With DFT (PBE), we obtain for hexagonal RbO (P63/mmc) a volume of 22.3 Å3/atom. With PET-OMAD-S (machine-learned potential), we obtain for cubic HfNb3C4 (Pm-3m) a volume of 11.3 Å3/atom. With PET-MAD-S 1.6 (machine-learned potential), we obtain for B2 IrAl (Pm-3m) (at p = 4 GPa) a volume of 13.2 Å3/atom. Calculations on cubic Na4BrCl3 (Pm-3m) with DFT (PBEsol) yield a volume of 22.9 Å3/atom. Calculations on rhombohedral aluminum fluoride with DFT (LDA) yield a volume of 10.2 Å3/atom. Measurements on it find a volume of 10.92 Å³/atom (diffraction). With DFT (r2SCAN), we obtain for alpha-zirconium a volume of 23.5 Å3/atom. Experimentally, Zr (P63/mmc) has a volume of 23.28 Å³/atom (diffraction). Calculations on tetragonal Zn2STe (P-4m2) with SCAN yield a volume of 23.6 Å3/atom. With DFT (PBEsol), we obtain for rhombohedral BeZnSeTe (R3m) a volume of 22.1 Å3/atom. With PET-OMat-S (machine-learned potential), we obtain for antifluorite Li2Se (Fm-3m) (-2% biaxial strain in the (111) plane) a volume of 17.5 Å3/atom. Experiment gives unstrained Li2Se (Fm-3m) a volume of 18.05 Å³/atom (diffraction). With DFT (PBEsol), we obtain for magnesite (magnesium carbonate) (-1% (0001) biaxial strain) a volume of 9.2 Å3/atom. Experiment gives unstrained MgCO3 (R-3c) a volume of 9.32 Å³/atom (diffraction). With DFT (PBEsol), we obtain for NaCl-type lutetium monosulfide a volume of 18.7 Å3/atom. As measured, it has a volume of 18.85 Å³/atom (diffraction). Calculations on cubic Na2Te (sodium telluride) (Fm-3m) (-3% uniaxial deformation along [001]) with DFT (r2SCAN) yield a volume of 31.4 Å3/atom. Experimentally, unstrained Na2Te (Fm-3m) has a volume of 32.42 Å³/atom (diffraction). With PET-OMat-S (machine-learned potential), we obtain for tetragonal TiRuPtSi2 (I-4m2) a volume of 15.4 Å3/atom. With DFT (PBEsol), we obtain for rock-salt TaC (Fm-3m) (at 15 GPa) a volume of 10.5 Å3/atom. As measured, TaC (Fm-3m) at ambient pressure has a volume of 11.04 Å³/atom (diffraction). Calculations on HfMoC (P3m1) with PET-OMat-S (machine-learned potential) yield a volume of 14.2 Å3/atom. With DFT (PBEsol), we obtain for rhombohedral NaInO2 (sodium indate) (R-3m) a volume of 12.4 Å3/atom. Calculations on beta-lithium antimonide (at p = 1.5 GPa) with SCAN yield a volume of 16.8 Å3/atom. In the lab, Li3Sb (Fm-3m) at ambient pressure shows a volume of 17.75 Å³/atom (diffraction). With MACE-MPA-0 (machine-learned potential), we obtain for tetragonal RhNiAg2 (P4/mmm) a volume of 15.2 Å3/atom. With RPBE, we obtain for rock-salt hafnium nitride (Fm-3m) a volume of 11.9 Å3/atom. When HfN (Fm-3m) is measured, the volume is 11.53 Å³/atom (diffraction). With DFT (PBEsol), we obtain for trigonal TaWSi (P3m1) a volume of 16.3 Å3/atom. Calculations on hexagonal GaBNAs (P-6m2) (+1% (0001) biaxial strain) with PET-OMAD-S+D3(BJ) (machine-learned potential) yield a volume of 15.4 Å3/atom. With DFT (LDA), we obtain for antiperovskite Ca3NBi (Pm-3m) a volume of 22.0 Å3/atom. When it is measured, the volume is 23.36 Å³/atom (diffraction). Calculations on Cu3Au-type PtCu3 with DFT (PBEsol) yield a volume of 12.4 Å3/atom. Calculations on trigonal TiNbGe (P3m1) with PET-MAD-S 1.6 (machine-learned potential) (remark: doubtful: it relaxed to a cell whose proportions differ from the given one's by over 8%) yield a volume of 17.5 Å3/atom. Calculations on tetragonal MgZnTe2 (P-4m2) with PBE+D3 yield a volume of 31.3 Å3/atom. With PET-OMat-S (machine-learned potential), we obtain for hexagonal Ag3Rh (P-6m2) a volume of 16.7 Å3/atom. Calculations on tetragonal NiAgRu2 (P4/mmm) with DFT (PBEsol) yield a volume of 13.4 Å3/atom. With MEAM (force field), we obtain for TiN (titanium nitride) a volume of 9.5 Å3/atom. When it is measured, the volume is 9.49 Å³/atom (diffraction). Calculations on diamond cubic tin with r2SCAN+rVV10 yield a volume of 34.9 Å3/atom. In experiments on Sn (Fd-3m), the volume is 34.19 Å³/atom (diffraction). Calculations on α-CsCl (Pm-3m) with DFT (PBEsol) yield a volume of 33.7 Å3/atom. In experiments on CsCl (Pm-3m), the volume is 34.84 Å³/atom (diffraction). Calculations on tetragonal CaZn2O3 (I4/mmm) with SevenNet-0 (machine-learned potential) yield a volume of 11.5 Å3/atom. Calculations on H2CdO2 (P-3m1) (-2.4% biaxial strain in the (0001) plane) with PET-MAD-S 1.6+D3(BJ) (machine-learned potential) yield a volume of 9.5 Å3/atom. Experiment gives unstrained H2CdO2 (Cm) a volume of 9.85 Å³/atom (diffraction).